Relaxed structures from a DFT study of Sc on Mo's site in MoTe2 (P63/mmc)

They can include metastable forms and reference structures, such as a clean host or a free molecule. Learned potentials proposed many of the starting structures, and made any amorphous part.

A periodic cell (Mo17ScTe36, charge -1, net moment 2 μB), relaxed in r2SCAN+rVV10 with forces of up to 0.11 eV/Å left:
54
Lattice="10.6266 0 0 5.3133 9.2029 0 0 0 14.1809" pbc="T T T"
Te 1.868 0.96 1.709
Te 5.332 1.006 1.692
Te 8.788 0.986 1.712
Te 10.621 4.211 1.708
Te 8.885 7.174 1.699
Te 12.383 7.189 1.693
Te 3.505 4.07 1.796
Te 7.097 4.086 1.772
Te 5.315 7.174 1.776
Mo 3.642 1.964 3.542
Mo 7.007 2.01 3.543
Sc 10.636 2.051 3.542
Mo 5.307 5.106 3.542
Mo 8.829 5.214 3.543
Mo 12.376 5.241 3.541
Mo 7.168 8.108 3.541
Mo 14.095 8.134 3.541
Mo 10.634 8.189 3.542
Te 3.504 4.071 5.287
Te 7.096 4.086 5.312
Te 5.316 7.174 5.307
Te 1.87 0.959 5.373
Te 5.332 1.003 5.392
Te 8.788 0.984 5.372
Te 10.62 4.207 5.377
Te 8.885 7.174 5.385
Te 12.385 7.187 5.39
Te 3.543 2.045 8.837
Te 7.083 2.046 8.838
Te 10.626 2.045 8.836
Te 5.31 5.111 8.834
Te 8.852 5.111 8.837
Te 12.396 5.111 8.835
Te 7.081 8.178 8.838
Te 10.625 8.182 8.842
Te 14.169 8.181 8.836
Mo 1.777 1.026 10.631
Mo 5.317 1.03 10.634
Mo 8.86 1.027 10.632
Mo 3.547 4.095 10.632
Mo 7.084 4.095 10.633
Mo 10.63 4.096 10.633
Mo 5.316 7.158 10.632
Mo 8.857 7.16 10.632
Mo 12.404 7.16 10.631
Te 3.54 2.045 12.429
Te 7.085 2.045 12.428
Te 10.627 2.044 12.428
Te 5.31 5.111 12.431
Te 8.852 5.111 12.427
Te 12.398 5.112 12.427
Te 7.082 8.179 12.428
Te 10.626 8.178 12.424
Te 14.168 8.179 12.427

A periodic cell (Mo17ScTe36, charge +1, net moment 2 μB), relaxed in r2SCAN+rVV10:
54
Lattice="10.6266 0 0 5.3133 9.2029 0 0 0 14.1809" pbc="T T T"
Te 1.866 0.96 1.735
Te 5.322 1.008 1.747
Te 8.773 0.974 1.73
Te 10.62 4.215 1.735
Te 8.883 7.178 1.741
Te 12.387 7.177 1.745
Te 3.515 4.077 1.829
Te 7.098 4.086 1.816
Te 5.314 7.17 1.813
Mo 3.62 1.981 3.602
Mo 7.012 2.002 3.595
Sc 10.625 2.047 3.56
Mo 5.307 5.109 3.59
Mo 8.852 5.218 3.593
Mo 12.38 5.216 3.603
Mo 7.169 8.124 3.591
Mo 14.095 8.135 3.596
Mo 10.636 8.187 3.59
Te 1.846 0.972 5.408
Te 5.329 1.003 5.427
Te 8.8 0.99 5.412
Te 3.521 4.079 5.352
Te 7.102 4.087 5.356
Te 10.621 4.188 5.41
Te 5.319 7.175 5.357
Te 8.882 7.177 5.434
Te 12.387 7.184 5.43
Te 3.539 2.041 8.795
Te 7.084 2.044 8.797
Te 10.627 2.045 8.798
Te 5.309 5.111 8.791
Te 8.855 5.111 8.799
Te 12.393 5.111 8.795
Te 7.083 8.18 8.8
Te 10.626 8.18 8.806
Te 14.169 8.18 8.797
Mo 1.774 1.027 10.588
Mo 5.318 1.03 10.583
Mo 8.861 1.026 10.586
Mo 3.546 4.093 10.58
Mo 7.084 4.095 10.582
Mo 10.63 4.096 10.587
Mo 5.317 7.159 10.583
Mo 8.857 7.16 10.585
Mo 12.404 7.16 10.584
Te 3.543 2.047 12.384
Te 7.085 2.047 12.383
Te 10.626 2.046 12.391
Te 5.311 5.112 12.386
Te 8.851 5.113 12.383
Te 12.4 5.113 12.383
Te 7.083 8.178 12.385
Te 10.627 8.181 12.383
Te 14.169 8.179 12.384

A periodic cell (Mo17ScTe36, charge +3), relaxed in r2SCAN+rVV10 with forces of up to 0.13 eV/Å left:
54
Lattice="10.6266 0 0 5.3133 9.2029 0 0 0 14.1809" pbc="T T T"
Te 5.335 0.995 1.572
Te 8.894 7.178 1.55
Te 12.379 7.192 1.57
Te 1.865 0.941 1.655
Te 8.788 0.979 1.653
Te 3.508 4.069 1.708
Te 7.099 4.078 1.688
Te 10.608 4.218 1.657
Te 5.311 7.173 1.685
Mo 3.683 1.953 3.436
Mo 6.965 1.996 3.448
Mo 8.787 5.291 3.45
Mo 12.396 5.284 3.437
Mo 7.204 8.032 3.443
Mo 14.071 8.093 3.442
Mo 10.629 8.182 3.444
Sc 10.627 2.049 3.494
Mo 5.32 5.113 3.458
Te 3.493 4.061 5.202
Te 7.106 4.078 5.238
Te 5.316 7.176 5.236
Te 1.892 0.93 5.29
Te 5.32 0.989 5.335
Te 8.753 0.96 5.302
Te 10.609 4.244 5.293
Te 12.373 7.184 5.335
Te 8.893 7.182 5.356
Te 10.626 2.048 8.893
Te 3.542 2.051 8.898
Te 7.084 2.05 8.898
Te 5.308 5.114 8.897
Te 8.851 5.11 8.898
Te 12.4 5.112 8.897
Te 7.08 8.181 8.899
Te 10.626 8.186 8.906
Te 14.171 8.18 8.898
Mo 1.773 1.029 10.704
Mo 5.321 1.041 10.705
Mo 8.863 1.025 10.7
Mo 3.547 4.092 10.708
Mo 7.081 4.094 10.706
Mo 10.635 4.096 10.702
Mo 5.319 7.16 10.707
Mo 8.855 7.152 10.702
Mo 12.406 7.156 10.703
Te 3.537 2.039 12.484
Te 7.091 2.04 12.481
Te 10.624 2.041 12.485
Te 5.309 5.108 12.485
Te 8.853 5.101 12.474
Te 12.397 5.106 12.482
Te 7.084 8.175 12.474
Te 10.626 8.176 12.456
Te 14.167 8.176 12.477

A periodic cell (Mo17ScTe36, charge +3, net moment 2 μB), relaxed in r2SCAN+rVV10:
54
Lattice="10.6266 0 0 5.3133 9.2029 0 0 0 14.1809" pbc="T T T"
Te 5.339 1.01 1.634
Te 10.608 4.215 1.644
Te 8.905 7.178 1.567
Te 12.387 7.188 1.635
Te 1.863 0.953 1.652
Te 8.816 0.998 1.66
Te 3.529 4.087 1.734
Te 7.117 4.098 1.692
Te 5.338 7.191 1.714
Mo 3.631 1.967 3.461
Mo 7.018 2.024 3.47
Sc 10.652 2.064 3.51
Mo 5.354 5.123 3.469
Mo 12.364 5.217 3.464
Mo 8.809 5.276 3.474
Mo 7.249 8.066 3.473
Mo 14.094 8.14 3.47
Mo 10.615 8.179 3.469
Te 3.524 4.08 5.217
Te 5.336 7.191 5.245
Te 1.89 0.936 5.323
Te 5.331 1.007 5.317
Te 8.793 0.984 5.326
Te 7.11 4.096 5.269
Te 10.607 4.225 5.337
Te 12.384 7.177 5.316
Te 8.908 7.177 5.385
Te 3.552 2.059 8.905
Te 7.094 2.058 8.91
Te 10.638 2.055 8.9
Te 5.318 5.123 8.905
Te 8.863 5.123 8.911
Te 12.409 5.122 8.907
Te 7.091 8.189 8.91
Te 10.64 8.194 8.916
Te 14.182 8.192 8.908
Mo 1.79 1.036 10.707
Mo 5.328 1.043 10.71
Mo 8.876 1.036 10.708
Mo 3.557 4.101 10.711
Mo 7.094 4.105 10.708
Mo 10.645 4.098 10.706
Mo 5.328 7.164 10.711
Mo 8.87 7.168 10.708
Mo 12.422 7.165 10.71
Te 3.551 2.047 12.492
Te 7.1 2.05 12.485
Te 10.641 2.046 12.49
Te 5.32 5.112 12.495
Te 8.867 5.11 12.478
Te 12.409 5.111 12.49
Te 7.095 8.182 12.48
Te 10.644 8.185 12.473
Te 14.184 8.183 12.486

A periodic cell (Mo17ScTe36, net moment 1 μB), relaxed in r2SCAN+rVV10 with forces of up to 0.17 eV/Å left:
54
Lattice="10.6266 0 0 5.3133 9.2029 0 0 0 14.1809" pbc="T T T"
Te 1.859 0.947 1.713
Te 5.315 1.006 1.702
Te 8.777 0.981 1.714
Te 10.602 4.212 1.716
Te 8.883 7.175 1.662
Te 12.376 7.175 1.703
Te 3.513 4.079 1.787
Te 7.097 4.086 1.763
Te 5.313 7.177 1.764
Mo 3.619 1.977 3.541
Mo 7.004 2.017 3.542
Sc 10.626 2.047 3.543
Mo 5.324 5.12 3.542
Mo 12.375 5.221 3.542
Mo 8.803 5.256 3.544
Mo 7.185 8.069 3.539
Mo 14.101 8.128 3.54
Mo 10.609 8.173 3.541
Te 3.513 4.078 5.296
Te 7.097 4.085 5.322
Te 5.315 7.177 5.32
Te 1.862 0.945 5.369
Te 5.315 1.002 5.381
Te 8.777 0.978 5.369
Te 10.602 4.211 5.371
Te 8.882 7.176 5.42
Te 12.378 7.176 5.38
Te 3.542 2.046 8.839
Te 7.083 2.047 8.841
Te 10.626 2.045 8.836
Te 5.311 5.111 8.836
Te 8.853 5.111 8.842
Te 12.399 5.111 8.839
Te 7.083 8.18 8.844
Te 10.628 8.183 8.846
Te 14.169 8.179 8.841
Mo 1.774 1.028 10.634
Mo 5.315 1.031 10.634
Mo 8.86 1.028 10.634
Mo 3.547 4.094 10.634
Mo 7.083 4.096 10.634
Mo 10.631 4.093 10.633
Mo 5.316 7.157 10.633
Mo 8.857 7.161 10.634
Mo 12.404 7.159 10.634
Te 3.541 2.047 12.429
Te 7.084 2.047 12.426
Te 10.626 2.046 12.431
Te 5.311 5.112 12.431
Te 8.854 5.112 12.423
Te 12.398 5.112 12.427
Te 7.082 8.18 12.425
Te 10.629 8.181 12.422
Te 14.17 8.179 12.425

A periodic cell (Mo17ScTe36, net moment 3 μB), relaxed in r2SCAN+rVV10 with forces of up to 0.10 eV/Å left:
54
Lattice="10.6266 0 0 5.3133 9.2029 0 0 0 14.1809" pbc="T T T"
Te 1.852 0.965 1.701
Te 5.322 1.006 1.706
Te 8.789 0.985 1.702
Te 10.616 4.204 1.701
Te 8.883 7.179 1.697
Te 12.385 7.182 1.704
Te 3.518 4.08 1.785
Te 7.103 4.091 1.771
Te 5.319 7.173 1.771
Mo 3.609 1.983 3.541
Mo 7.015 2.01 3.54
Sc 10.631 2.05 3.541
Mo 5.312 5.111 3.542
Mo 8.849 5.213 3.542
Mo 12.378 5.204 3.541
Mo 7.165 8.124 3.541
Mo 14.103 8.136 3.542
Mo 10.632 8.184 3.541
Te 3.52 4.077 5.298
Te 7.102 4.089 5.312
Te 5.32 7.173 5.312
Te 1.857 0.961 5.381
Te 5.326 1.004 5.377
Te 8.79 0.983 5.379
Te 10.617 4.196 5.382
Te 8.884 7.176 5.386
Te 12.386 7.177 5.378
Te 3.541 2.043 8.839
Te 7.083 2.044 8.839
Te 10.626 2.044 8.838
Te 5.311 5.111 8.837
Te 8.854 5.111 8.839
Te 12.397 5.111 8.838
Te 7.082 8.178 8.841
Te 10.626 8.18 8.844
Te 14.169 8.179 8.839
Mo 1.776 1.027 10.633
Mo 5.317 1.03 10.633
Mo 8.86 1.027 10.633
Mo 3.547 4.095 10.633
Mo 7.085 4.095 10.631
Mo 10.631 4.096 10.633
Mo 5.317 7.159 10.634
Mo 8.857 7.16 10.633
Mo 12.404 7.16 10.633
Te 3.54 2.045 12.427
Te 7.084 2.046 12.426
Te 10.625 2.045 12.427
Te 5.311 5.111 12.428
Te 8.852 5.112 12.425
Te 12.396 5.112 12.426
Te 7.083 8.18 12.426
Te 10.625 8.181 12.422
Te 14.167 8.18 12.426

A periodic cell (Mo17ScTe36, charge +2, net moment 3 μB), relaxed in r2SCAN+rVV10 with forces of up to 0.16 eV/Å left:
54
Lattice="10.6266 0 0 5.3133 9.2029 0 0 0 14.1809" pbc="T T T"
Te 1.863 0.961 1.726
Te 5.32 1.007 1.728
Te 8.785 0.979 1.726
Te 10.621 4.221 1.732
Te 8.877 7.174 1.722
Te 12.388 7.179 1.723
Te 3.515 4.078 1.815
Te 7.099 4.078 1.803
Te 5.309 7.172 1.803
Mo 3.627 1.979 3.589
Mo 7 1.994 3.583
Sc 10.631 2.049 3.553
Mo 5.31 5.109 3.589
Mo 8.85 5.224 3.583
Mo 12.382 5.227 3.591
Mo 7.177 8.119 3.582
Mo 14.08 8.128 3.586
Mo 10.636 8.184 3.579
Te 3.521 4.079 5.339
Te 7.101 4.083 5.341
Te 5.317 7.179 5.341
Te 1.86 0.966 5.403
Te 5.327 1.003 5.42
Te 8.798 0.988 5.397
Te 10.621 4.198 5.405
Te 8.886 7.179 5.426
Te 12.383 7.183 5.428
Te 3.537 2.048 8.809
Te 10.623 2.048 8.808
Te 7.081 2.051 8.813
Te 5.307 5.112 8.804
Te 8.85 5.11 8.812
Te 12.394 5.112 8.812
Te 7.078 8.181 8.811
Te 10.624 8.182 8.812
Te 14.17 8.183 8.812
Mo 1.773 1.028 10.592
Mo 5.317 1.03 10.589
Mo 8.861 1.028 10.592
Mo 3.549 4.094 10.591
Mo 7.082 4.097 10.591
Mo 10.631 4.093 10.593
Mo 5.319 7.156 10.591
Mo 8.857 7.16 10.588
Mo 12.404 7.161 10.59
Te 3.545 2.043 12.396
Te 7.084 2.045 12.396
Te 10.628 2.042 12.402
Te 5.314 5.109 12.403
Te 8.854 5.11 12.396
Te 12.402 5.11 12.397
Te 7.085 8.175 12.396
Te 10.629 8.178 12.391
Te 14.172 8.177 12.395

A periodic cell (Mo17ScTe36, charge -2, net moment 1 μB), relaxed in r2SCAN+rVV10 with forces of up to 0.12 eV/Å left:
54
Lattice="10.6266 0 0 5.3133 9.2029 0 0 0 14.1809" pbc="T T T"
Te 1.861 0.963 1.697
Te 5.322 1.01 1.709
Te 8.799 0.992 1.723
Te 10.618 4.198 1.695
Te 8.885 7.173 1.705
Te 12.385 7.175 1.709
Te 3.513 4.077 1.802
Te 7.096 4.09 1.77
Te 5.317 7.179 1.777
Mo 3.614 1.973 3.543
Mo 7.016 2.013 3.54
Sc 10.661 2.064 3.542
Mo 5.323 5.122 3.542
Mo 8.832 5.208 3.542
Mo 12.362 5.211 3.541
Mo 7.167 8.111 3.542
Mo 14.096 8.139 3.543
Mo 10.631 8.183 3.542
Te 3.513 4.078 5.282
Te 7.097 4.089 5.311
Te 5.317 7.178 5.309
Te 1.863 0.962 5.386
Te 5.323 1.008 5.375
Te 8.799 0.991 5.361
Te 10.618 4.195 5.388
Te 8.885 7.171 5.378
Te 12.386 7.174 5.374
Te 3.542 2.045 8.834
Te 7.083 2.045 8.836
Te 10.627 2.046 8.835
Te 5.31 5.112 8.829
Te 8.851 5.111 8.835
Te 12.396 5.11 8.833
Te 7.08 8.177 8.834
Te 10.623 8.182 8.838
Te 14.169 8.182 8.833
Mo 1.778 1.024 10.63
Mo 5.316 1.03 10.635
Mo 8.86 1.027 10.632
Mo 3.547 4.095 10.632
Mo 7.083 4.095 10.632
Mo 10.629 4.098 10.634
Mo 5.316 7.157 10.633
Mo 8.855 7.159 10.632
Mo 12.403 7.159 10.63
Te 3.539 2.045 12.432
Te 7.086 2.044 12.431
Te 10.628 2.044 12.43
Te 5.311 5.11 12.436
Te 8.85 5.111 12.431
Te 12.398 5.112 12.43
Te 7.081 8.179 12.43
Te 10.626 8.177 12.427
Te 14.168 8.18 12.428

A periodic cell (Mo17ScTe36, charge -3), relaxed in r2SCAN+rVV10 with forces of up to 0.10 eV/Å left:
54
Lattice="10.6266 0 0 5.3133 9.2029 0 0 0 14.1809" pbc="T T T"
Te 1.856 0.983 1.7
Te 5.339 1.016 1.703
Te 8.799 0.99 1.711
Te 10.635 4.188 1.7
Te 12.403 7.187 1.71
Te 3.525 4.08 1.808
Te 7.111 4.095 1.776
Te 5.33 7.178 1.777
Te 8.887 7.178 1.751
Mo 3.625 1.966 3.545
Mo 7.018 2.02 3.542
Sc 10.641 2.05 3.548
Mo 5.331 5.123 3.544
Mo 8.877 5.175 3.545
Mo 12.369 5.219 3.543
Mo 14.12 8.133 3.546
Mo 7.144 8.162 3.546
Mo 10.661 8.204 3.544
Te 3.525 4.082 5.28
Te 7.112 4.094 5.308
Te 5.329 7.176 5.316
Te 8.888 7.178 5.339
Te 1.86 0.983 5.39
Te 5.34 1.016 5.385
Te 8.801 0.99 5.376
Te 10.637 4.185 5.39
Te 12.403 7.185 5.378
Te 3.555 2.053 8.835
Te 7.097 2.053 8.837
Te 10.64 2.055 8.837
Te 5.324 5.12 8.828
Te 8.866 5.119 8.834
Te 12.409 5.118 8.833
Te 7.094 8.184 8.833
Te 10.636 8.189 8.839
Te 14.183 8.189 8.832
Mo 1.792 1.03 10.633
Mo 5.329 1.038 10.638
Mo 8.871 1.033 10.635
Mo 3.56 4.102 10.635
Mo 7.096 4.103 10.635
Mo 10.642 4.108 10.638
Mo 5.329 7.164 10.636
Mo 8.867 7.166 10.635
Mo 12.418 7.167 10.633
Te 3.553 2.052 12.438
Te 7.099 2.053 12.438
Te 10.641 2.052 12.433
Te 5.325 5.118 12.442
Te 8.862 5.12 12.437
Te 12.412 5.12 12.436
Te 7.095 8.187 12.436
Te 10.638 8.185 12.431
Te 14.182 8.188 12.434

A periodic cell (Mo37ScTe76, charge -1, net moment 2 μB), relaxed in r2SCAN+rVV10:
114
Lattice="-12.3977 -9.2029 0 -14.1688 6.1353 0 -7.0844 0 -14.1809" pbc="T T T"
Te -17.605 -8.246 -12.454
Te -19.492 -4.992 -12.469
Te -28.273 -2.086 -12.473
Te -17.719 -1.978 -12.473
Te -8.96 0.96 -12.469
Te -17.668 4.054 -12.46
Te -26.552 -5.13 -12.429
Te -23.019 -5.125 -12.429
Te -15.993 -5.141 -12.379
Te -14.201 -2.066 -12.435
Te -10.688 -2.088 -12.446
Te -24.778 -2.05 -12.428
Te -21.267 -2.001 -12.439
Te -26.593 0.998 -12.435
Te -23.043 1.04 -12.44
Te -19.499 1.047 -12.426
Te -15.948 1.017 -12.439
Te -12.44 1.002 -12.441
Te -21.269 4.121 -12.404
Mo -15.806 -7.255 -10.635
Sc -19.494 -7.145 -10.637
Mo -28.322 -4.101 -10.635
Mo -24.785 -4.1 -10.636
Mo -14.181 -4.102 -10.635
Mo -21.305 -4.018 -10.636
Mo -17.744 -3.938 -10.636
Mo -8.962 -1.069 -10.635
Mo -26.561 -1.045 -10.635
Mo -23.026 -0.986 -10.635
Mo -19.477 -1.002 -10.635
Mo -15.96 -1.021 -10.636
Mo -12.437 -1.043 -10.636
Mo -24.831 2.019 -10.634
Mo -17.704 2.041 -10.635
Mo -14.189 2.026 -10.635
Mo -10.699 2.028 -10.636
Mo -21.282 2.059 -10.635
Mo -19.391 5.027 -10.635
Te -15.992 -5.14 -8.892
Te -21.268 4.121 -8.865
Te -17.606 -8.245 -8.818
Te -23.019 -5.125 -8.843
Te -12.424 -5.138 -8.834
Te -19.492 -4.993 -8.805
Te -28.272 -2.086 -8.797
Te -24.777 -2.052 -8.842
Te -14.2 -2.064 -8.837
Te -10.69 -2.087 -8.824
Te -21.266 -2.003 -8.831
Te -17.718 -1.979 -8.799
Te -23.043 1.04 -8.828
Te -19.5 1.046 -8.844
Te -15.947 1.015 -8.832
Te -12.439 1.002 -8.831
Te -8.958 0.962 -8.804
Te -17.668 4.054 -8.81
Te -14.153 4.074 -8.842
Te -19.479 -7.158 -5.353
Te -15.933 -7.156 -5.343
Te -12.396 -7.158 -5.332
Te -24.796 -4.088 -5.341
Te -21.257 -4.086 -5.345
Te -17.706 -4.087 -5.347
Te -14.169 -4.091 -5.342
Te -10.63 -4.092 -5.34
Te -23.027 -1.023 -5.339
Te -19.483 -1.021 -5.343
Te -15.937 -1.02 -5.34
Te -12.398 -1.024 -5.343
Te -8.855 -1.026 -5.348
Te -5.312 -1.026 -5.345
Te -21.255 2.045 -5.344
Te -17.711 2.045 -5.341
Te -14.17 2.049 -5.342
Te -10.629 2.046 -5.348
Te -15.939 5.114 -5.337
Mo -19.48 -5.111 -3.554
Mo -8.855 1.022 -3.555
Mo -5.311 1.022 -3.551
Mo -14.169 -8.181 -3.538
Mo -23.025 -5.113 -3.547
Mo -15.939 -5.11 -3.545
Mo -12.398 -5.111 -3.538
Mo -8.855 -5.112 -3.545
Mo -24.793 -2.047 -3.537
Mo -21.253 -2.043 -3.545
Mo -17.709 -2.044 -3.547
Mo -14.168 -2.045 -3.545
Mo -10.626 -2.045 -3.546
Mo -7.083 -2.047 -3.546
Mo -19.483 1.023 -3.545
Mo -15.939 1.025 -3.543
Mo -12.398 1.024 -3.547
Mo -17.711 4.09 -3.544
Mo -14.168 4.09 -3.543
Te -21.251 -4.093 -1.753
Te -8.853 -1.02 -1.754
Te -10.624 2.042 -1.753
Te -7.084 2.047 -1.758
Te -15.944 -7.155 -1.747
Te -12.396 -7.157 -1.739
Te -24.794 -4.094 -1.743
Te -17.713 -4.09 -1.75
Te -14.172 -4.088 -1.744
Te -10.624 -4.088 -1.745
Te -7.086 -4.091 -1.746
Te -23.021 -1.02 -1.743
Te -19.48 -1.022 -1.749
Te -15.94 -1.021 -1.747
Te -12.398 -1.021 -1.749
Te -5.314 -1.02 -1.749
Te -17.712 2.045 -1.748
Te -14.167 2.046 -1.745
Te -15.941 5.11 -1.742

A periodic cell (Mo37ScTe76, net moment 3 μB), relaxed in r2SCAN+rVV10:
114
Lattice="-12.3977 -9.2029 0 -14.1688 6.1353 0 -7.0844 0 -14.1809" pbc="T T T"
Te -17.6 -8.237 -12.468
Te -19.479 -4.986 -12.469
Te -28.273 -2.068 -12.462
Te -10.677 -2.079 -12.462
Te -21.255 -1.972 -12.466
Te -17.703 -1.984 -12.47
Te -12.448 1 -12.468
Te -8.961 0.964 -12.467
Te -17.66 4.062 -12.468
Te -26.544 -5.117 -12.432
Te -22.994 -5.121 -12.404
Te -15.958 -5.126 -12.403
Te -14.18 -2.055 -12.431
Te -24.77 -2.041 -12.438
Te -26.574 1.01 -12.438
Te -23.032 1.044 -12.437
Te -19.482 1.048 -12.431
Te -15.938 1.028 -12.439
Te -21.253 4.12 -12.403
Sc -19.476 -7.153 -10.635
Mo -15.819 -7.217 -10.635
Mo -28.322 -4.098 -10.637
Mo -24.781 -4.081 -10.638
Mo -14.165 -4.098 -10.635
Mo -21.252 -3.951 -10.638
Mo -17.701 -3.957 -10.636
Mo -8.961 -1.09 -10.635
Mo -26.542 -1.034 -10.636
Mo -23.014 -0.995 -10.636
Mo -19.473 -1.004 -10.637
Mo -15.947 -1.012 -10.637
Mo -12.409 -1.024 -10.635
Mo -24.816 2.04 -10.635
Mo -14.168 2.035 -10.637
Mo -10.74 1.989 -10.637
Mo -21.259 2.055 -10.635
Mo -17.694 2.054 -10.637
Mo -19.374 5.045 -10.635
Te -22.994 -5.119 -8.873
Te -15.958 -5.126 -8.869
Te -21.252 4.119 -8.867
Te -17.6 -8.239 -8.803
Te -12.404 -5.126 -8.833
Te -19.479 -4.985 -8.805
Te -28.272 -2.069 -8.81
Te -14.181 -2.054 -8.841
Te -10.677 -2.079 -8.808
Te -24.769 -2.042 -8.835
Te -21.254 -1.973 -8.809
Te -17.703 -1.983 -8.805
Te -23.031 1.043 -8.834
Te -19.48 1.046 -8.841
Te -15.936 1.027 -8.835
Te -12.448 1.002 -8.805
Te -8.961 0.965 -8.805
Te -17.657 4.061 -8.805
Te -14.145 4.087 -8.842
Te -19.482 -7.157 -5.351
Te -15.935 -7.157 -5.342
Te -12.397 -7.158 -5.333
Te -24.794 -4.089 -5.341
Te -21.256 -4.087 -5.344
Te -17.707 -4.088 -5.345
Te -14.168 -4.09 -5.341
Te -10.628 -4.091 -5.339
Te -23.026 -1.023 -5.338
Te -19.481 -1.021 -5.342
Te -15.938 -1.021 -5.34
Te -12.398 -1.024 -5.34
Te -8.855 -1.026 -5.344
Te -5.313 -1.025 -5.345
Te -21.254 2.045 -5.344
Te -17.711 2.045 -5.341
Te -14.17 2.048 -5.341
Te -10.629 2.047 -5.345
Te -15.939 5.114 -5.338
Mo -19.481 -5.11 -3.552
Mo -8.856 1.023 -3.552
Mo -5.313 1.023 -3.551
Mo -14.17 -8.18 -3.539
Mo -23.025 -5.112 -3.545
Mo -15.94 -5.111 -3.546
Mo -12.398 -5.111 -3.539
Mo -8.855 -5.112 -3.545
Mo -24.794 -2.046 -3.539
Mo -21.253 -2.043 -3.545
Mo -17.71 -2.044 -3.546
Mo -14.169 -2.045 -3.544
Mo -10.626 -2.045 -3.545
Mo -7.084 -2.047 -3.546
Mo -19.483 1.024 -3.546
Mo -15.94 1.024 -3.544
Mo -12.399 1.024 -3.545
Mo -17.711 4.09 -3.545
Mo -14.168 4.09 -3.544
Te -21.251 -4.091 -1.752
Te -19.48 -1.021 -1.75
Te -8.853 -1.021 -1.752
Te -5.314 -1.021 -1.752
Te -10.626 2.043 -1.752
Te -7.084 2.046 -1.756
Te -15.945 -7.155 -1.748
Te -12.397 -7.158 -1.74
Te -24.795 -4.093 -1.744
Te -17.71 -4.091 -1.749
Te -14.171 -4.089 -1.745
Te -10.624 -4.089 -1.745
Te -7.085 -4.091 -1.747
Te -23.023 -1.021 -1.745
Te -15.94 -1.021 -1.748
Te -12.397 -1.021 -1.749
Te -17.711 2.045 -1.749
Te -14.168 2.047 -1.746
Te -15.94 5.11 -1.745

A periodic cell (Mo37ScTe76, charge -2, net moment 1 μB), relaxed in r2SCAN+rVV10:
114
Lattice="-12.3977 -9.2029 0 -14.1688 6.1353 0 -7.0844 0 -14.1809" pbc="T T T"
Te -17.6 -8.231 -12.457
Te -19.476 -4.995 -12.49
Te -10.687 -2.082 -12.461
Te -8.949 0.971 -12.454
Te -17.647 4.06 -12.466
Te -26.533 -5.12 -12.427
Te -22.994 -5.118 -12.419
Te -15.956 -5.121 -12.416
Te -28.283 -2.063 -12.445
Te -14.191 -2.056 -12.429
Te -24.762 -2.045 -12.434
Te -21.253 -2 -12.439
Te -17.708 -2.005 -12.446
Te -26.578 1.003 -12.428
Te -15.939 1.023 -12.446
Te -12.434 1.006 -12.445
Te -23.027 1.05 -12.435
Te -19.483 1.052 -12.431
Te -21.249 4.147 -12.387
Mo -15.839 -7.177 -10.636
Sc -19.47 -7.109 -10.637
Mo -28.309 -4.105 -10.637
Mo -24.767 -4.087 -10.636
Mo -14.176 -4.099 -10.635
Mo -21.269 -4.011 -10.636
Mo -17.687 -4.008 -10.636
Mo -8.985 -1.078 -10.636
Mo -26.532 -1.047 -10.635
Mo -23.014 -0.983 -10.635
Mo -19.476 -0.991 -10.637
Mo -15.949 -0.999 -10.637
Mo -12.421 -1.038 -10.635
Mo -24.815 2.038 -10.635
Mo -17.69 2.047 -10.637
Mo -14.183 2.029 -10.636
Mo -10.711 2.03 -10.636
Mo -21.257 2.067 -10.636
Mo -19.345 5.058 -10.636
Te -22.995 -5.119 -8.853
Te -15.958 -5.122 -8.854
Te -21.248 4.147 -8.885
Te -17.603 -8.231 -8.814
Te -12.409 -5.133 -8.841
Te -19.476 -4.996 -8.781
Te -28.284 -2.063 -8.827
Te -14.192 -2.056 -8.841
Te -10.688 -2.082 -8.81
Te -24.762 -2.047 -8.836
Te -21.251 -2 -8.833
Te -17.709 -2.005 -8.828
Te -15.939 1.023 -8.828
Te -12.433 1.007 -8.827
Te -8.947 0.971 -8.819
Te -23.026 1.051 -8.836
Te -19.482 1.051 -8.843
Te -17.646 4.059 -8.808
Te -14.136 4.083 -8.845
Te -19.48 -7.158 -5.354
Te -15.934 -7.156 -5.344
Te -12.397 -7.159 -5.333
Te -24.796 -4.088 -5.341
Te -21.257 -4.086 -5.346
Te -17.707 -4.088 -5.348
Te -14.167 -4.09 -5.342
Te -10.63 -4.093 -5.34
Te -23.027 -1.023 -5.339
Te -19.482 -1.022 -5.344
Te -15.937 -1.021 -5.341
Te -12.398 -1.024 -5.342
Te -8.855 -1.027 -5.348
Te -5.311 -1.025 -5.347
Te -21.254 2.045 -5.345
Te -17.711 2.044 -5.341
Te -14.169 2.048 -5.341
Te -10.629 2.046 -5.347
Te -15.939 5.115 -5.339
Mo -19.481 -5.11 -3.554
Mo -8.855 1.021 -3.554
Mo -5.311 1.022 -3.552
Mo -14.17 -8.181 -3.537
Mo -23.025 -5.113 -3.545
Mo -15.939 -5.11 -3.545
Mo -12.398 -5.111 -3.537
Mo -8.854 -5.112 -3.545
Mo -24.793 -2.047 -3.536
Mo -21.253 -2.043 -3.545
Mo -17.71 -2.045 -3.546
Mo -14.168 -2.045 -3.543
Mo -10.625 -2.046 -3.545
Mo -7.083 -2.047 -3.547
Mo -19.483 1.023 -3.545
Mo -15.938 1.024 -3.543
Mo -12.398 1.023 -3.545
Mo -17.711 4.089 -3.544
Mo -14.168 4.091 -3.542
Te -21.25 -4.092 -1.751
Te -8.853 -1.021 -1.752
Te -10.624 2.042 -1.752
Te -7.084 2.047 -1.757
Te -15.945 -7.155 -1.746
Te -12.397 -7.158 -1.737
Te -24.794 -4.094 -1.74
Te -17.712 -4.092 -1.748
Te -14.172 -4.089 -1.742
Te -10.623 -4.089 -1.743
Te -7.084 -4.09 -1.745
Te -23.022 -1.02 -1.742
Te -19.48 -1.022 -1.748
Te -15.941 -1.022 -1.746
Te -12.396 -1.022 -1.746
Te -5.314 -1.02 -1.75
Te -17.712 2.044 -1.747
Te -14.167 2.047 -1.743
Te -15.941 5.11 -1.742
